Crystal, Symmetry, Case, Method, Remark, Theoretical E_gap [eV], experimental value
LaScAl₂O₆, "P4/mmm, no. 123", pressurized to 3 GPa, hybrid DFT (HSE06), -, 3.5, -
Co₂B, "I4/mcm, no. 140", (001) in-plane biaxial strain of -1.2%, hybrid DFT (HSE06), -, 0.0, "unstrained Co2B (I4/mcm): band gap 0 eV (a metal, no gap)"
MgGa₂HfO₆, "R3, no. 146", "uniaxial strain ∥ [0001]: +3%, transverse dimensions constant", hybrid DFT (HSE06), -, 5.1, -
Hf4ZrSSe9, Cm, -, r2SCAN+D3(BJ), -, 0.8, -
ScAgZn2, Fm-3m, -, hybrid DFT (HSE06), -, 0.0, -
ZnN2, C2/m, on the lattice of HgN2, hybrid DFT (HSE06), -, 0.6, -
VCu, "P4/mmm, no. 123", lattice parameters set to VRh values, DFT (r2SCAN), -, 0.0, -
Hf₂SnSe₆, "C2/m, no. 12", sheared by +1.8% between the [010] and [100] axes, hybrid DFT (HSE06), -, 1.0, -
Ta₂O₅, "C2/m, no. 12", "uniaxial strain ∥ [100]: +2.4%, transverse dimensions constant", DFT (PBEsol), -, 3.1, unstrained Ta2O5 (phase not stated): band gap 4.0 eV (approximate)
CuC2N3, Cmcm, -1% uniaxial strain along [001], r2SCAN+D3(BJ), doubtful: it relaxed to a cell whose proportions differ from the given one's by over 8%, 2.3, -
ReMn₂Ga, "Fm3̄m, no. 225", -, BEEF-vdW, -, 0.0, -
KLaHfTiO6, F-43m, -, DFT (PBEsol), -, 2.4, -
WFe₄, "I4/m, no. 87", -, DFT (PBEsol), doubtful, 0.0, -
GaSe, "Pnnm, no. 58", -, WC, -, 1.0, "GaSe (layered): band gap 2.05 eV (300 K, direct)"
Zr₃HfCN₃, "P4/mmm, no. 123", -, MS2, -, 0.0, -
CsRbIrCl₄Br₂, "I4̄m2, no. 119", -, HSEsol, "doubtful: the run may have ended in a false, metastable or unconverged electronic or spin state", 0.0, -
CsPtF₆, "R3̄m, no. 166", -3% strain applied along the [11̄00] axis, DFT (r2SCAN), -, 0.0, -
Lu₉ZnGa₂, "Cmmm, no. 65", lattice parameters set to Y₉ZnGa₂ values, hybrid DFT (HSE06), -, 0.0, -
CuIr₇, "Fm3̄m, no. 225", (001) in-plane biaxial strain of -2%, r2SCAN+SOC, -, 0.0, -
La₃LuSc₂O₉, "P3m1, no. 156", "-3% (0001) biaxial strain, out-of-plane dimension fixed", B3PW91, -, 4.8, -
ordered CdS₀.₅Se₀.₅, -, atomically thin sheet, DFT (r2SCAN), -, 0.6, -
YMn₃Al₃GaO₁₂, "R3̄, no. 148", uud state, SCAN+rVV10, -, 2.9, -
MnS6F2, C2/m, -2.4% biaxial strain in the (010) plane, hybrid DFT (HSE06), -, 2.2, -
ZrTe, "P6̄m2, no. 187", -1.2% strain applied along the [112̄0] axis, r2SCAN-L, -, 0.0, -
Ti₂Co, "I4/mmm, no. 139", "uniaxial strain ∥ [110]: +2.4%, transverse dimensions constant", hybrid DFT (HSE06), -, 0.0, "unstrained Ti2Co (Fd-3m): band gap 0 eV (a metal, no gap)"
MgAu₄P₂, "P4₂/mnm, no. 136", -, DFT (r2SCAN), -, 0.0, -
LiIO₃, "P6₃, no. 173", -, HSE06@PBE, -, 4.6, band gap 4.37 eV (room-temperature experimental gap)
HfTi4S10, P-3m1, -3% biaxial strain in the (0001) plane, HSE06+D3(BJ), doubtful, 0.5, -
Cu₂GeSe₃, "Cc, no. 9", "uniaxial strain ∥ [100]: +1%, transverse dimensions constant", DFT (PBEsol), -, 0.0, "unstrained Cu2GeSe3 (Cc): band gap 0.81 eV (300 K, optical absorption edge)"
GdCo₂Ge₂, "I4/mmm, no. 139", lattice parameters set to NpCo₂Ge₂ values, hybrid DFT (HSE06), doubtful: the cell isn't fully relaxed, 0.0, -
Rb₂TaSBr₅, "I4mm, no. 107", lattice parameters set to Cs₂TaSBr₅ values, CAM-B3LYP, -, 5.9, -
ZnInGaSe₃Te, "P1, no. 1", "P1 site ordering, fraction of unlike pairs = 100%", r2SCANh, -, 2.1, -